Computed values

At the HSE03 level, the (11-20) surface of Al3PAs2 (P3m1) (4.0 Å film) shows an E_vac − E_VBM of 6.12 eV.
At the r²SCAN+D3(BJ)-ATM level, a sheet of Ti4N4Cl3Br (Fmm2, no. 42) (number of layers: 2) (remark: doubtful) shows an E_vac − E_VBM of 6.80 eV.
According to HSE06@PBE, a (100)-oriented surface of orthorhombic zinc germanium nitride (Pna2_1, no. 33) (slab thickness = 8.3 Å) has an E_vac − E_VBM of 6.45 eV.
At the PBE level, a (001)-oriented surface of zinc metastannate (C2/m, no. 12) (slab thickness = 22.6 Å) shows an E_vac − E_VBM of 7.53 eV.
At the PBE level, a (001)-oriented surface of rock-salt tin monoselenide (Fm-3m, no. 225) (slab thickness = 6.0 Å) shows an E_vac − E_VBM of 4.16 eV. Measurements on SnSe (orthorhombic (GeS-type, Pnma)) find an ionisation energy of 4.92 eV ((100) face, XPS secondary cut-off).
At the r²SCAN level, the (001) surface of orthorhombic CaCl2 (Pnnm) (4.1 Å film) shows an E_vac − E_VBM of 8.33 eV.
At the PBEsol level, a (10-10)-oriented surface of SnGe (P-3m1, no. 164) (3.7 Å thick hydrogen-passivated film) shows an E_vac − E_VBM of 4.45 eV.
According to PBEsol, the (0001) surface of ilmenite-type ZnTiO3 (R-3) (13.8 Å film) has an E_vac − E_VBM of 6.43 eV.
At the PBEsol level, a (10-10)-oriented surface of AgLiCl2 (R-3m, no. 166) (slab thickness = 7.5 Å) shows an E_vac − E_VBM of 6.38 eV.
At the PBE+U level, the (100) surface of HfTiO4 (C2/m) (10.0 Å film) shows an E_vac − E_VBM of 5.61 eV.
At the r²SCAN level, a (100)-oriented surface of HfPtGe2 (Pmn2_1, no. 31) (slab thickness = 3.8 Å) shows an E_vac − E_VBM of 4.29 eV.
According to PBE, a (110)-oriented surface of zinc-blende cadmium telluride (slab thickness = 9.4 Å) has an E_vac − E_VBM of 5.32 eV. As measured, it has an ionisation energy of 5.78 eV ((110) face, photothreshold).
According to r²SCAN, a (11-20)-oriented surface of CdZnSSe (P3m1, no. 156) (slab thickness = 8.2 Å) has an E_vac − E_VBM of 6.16 eV.
According to PBE, the (11-20) surface of CuPt-ordered Ga2AsSb (R3m) (10.4 Å film) has an E_vac − E_VBM of 4.66 eV.
At the RPBE level, a (11-20)-oriented surface of wurtzite gallium arsenide (P6_3mc, no. 186) (slab thickness = 12.2 Å) shows an E_vac − E_VBM of 4.83 eV. Measurements on GaAs (F-43m) find an ionisation energy of 5.5 eV (sum of gap and electron affinity).
At the PBEsol level, a (11-20)-oriented surface of Al3NPAs (P3m1, no. 156) (slab thickness = 5.5 Å) shows an E_vac − E_VBM of 5.24 eV.
According to AM05, the (11-20) surface of PbCdSnTe3 (P3m1) (8.8 Å film) has an E_vac − E_VBM of 4.58 eV.
According to PBE, a sheet of HfZrSe4 (C2/m) (1 layer) has an E_vac − E_VBM of 5.48 eV.
At the r²SCAN level, a (001)-oriented surface of Mg2ZnO3 (Immm, no. 71) (slab thickness = 9.1 Å) shows an E_vac − E_VBM of 4.57 eV.
At the r²SCAN level, the (10-10) surface of Li3N (P6/mmm) (12.5 Å film) shows an E_vac − E_VBM of 2.83 eV.
According to PBEsol, the (11-20) surface of SrIn2SbP (P63mc) (4.4 Å film) has an E_vac − E_VBM of 3.77 eV.
According to PBE+D3, a (111)-oriented surface of cesium hexaiodostannate (Fm-3m, no. 225) (slab thickness = 20.9 Å) has an E_vac − E_VBM of 5.70 eV. Experiment gives Cs2SnI6 (Fm-3m) an ionisation energy of 5.94 eV (powder, 300 K, UPS).
According to PBE, a (100)-oriented surface of KLaTi2O6 (I-42m, no. 121) (slab thickness = 8.3 Å) has an E_vac − E_VBM of 5.93 eV.
At the PBE level, a (010)-oriented surface of barium disulfide (C2/c, no. 15) (slab thickness = 9.6 Å) shows an E_vac − E_VBM of 4.38 eV.